Rb2Se5 (P212121): theory against experiment

### Volume
| source | value | notes |
|---|---|---|
| lab | 32.22 Å³/atom | diffraction |
| PET-OMat-S (machine-learned potential) | 36.44 Å³/atom | calculated |
| r²SCAN+rVV10 | 31.29 Å³/atom | calculated |
| GGA-PBE | 35.81 Å³/atom | calculated |